formula, theory, formation enthalpy [eV atom⁻¹], measured
α-PdSn2, "HSE06, corrected for spin-orbit coupling", -0.43, "formation enthalpy = -150 kJ/mol, or -0.518 eV per atom (at 300 K, by direct drop calorimetry)"